{"formula": "Al2GaN3", "sg": "P-3m1", "expt.": "Al2GaN3 (alloy, P63mc): band gap 4.87 eV (film, optical transmittance and reflectance)", "xc": "PBEsol+SOC", "computed E_g [eV]": 2.84}
{"formula": "CsCl-type LaTl", "xc": "PBEsol", "computed E_g [eV]": 0.00}
{"formula": "BaAl4", "sg": "I4/mmm, no. 139", "xc": "RPBE", "computed E_g [eV]": 0.00}
{"formula": "half-Heusler niobium iron antimonide", "expt.": "band gap 0.41 eV (room-temperature FTIR reflectance)", "xc": "GW (G₀W₀@PBE)", "computed E_g [eV]": 0.33}
{"formula": "fluorite-type niobium dihydride", "sg": "Fm-3m, no. 225", "case": "uniaxial strain ∥ [001]: -2.4%", "xc": "PBE", "computed E_g [eV]": 0.00}
{"formula": "SnSi3", "sg": "P-4m2, no. 115", "xc": "HSE06@PBE", "computed E_g [eV]": 0.70}
{"formula": "rock-salt YSb", "sg": "Fm-3m", "case": "on the lattice of LaSb", "xc": "RPBE", "computed E_g [eV]": 0.00}
{"formula": "CuAu-ordered Ga2PAs", "case": "-1% (001) biaxial strain", "expt.": "unstrained GaP0.5As0.5 (alloy, F-43m): band gap 2.05 eV", "xc": "HSE06", "computed E_g [eV]": 1.78}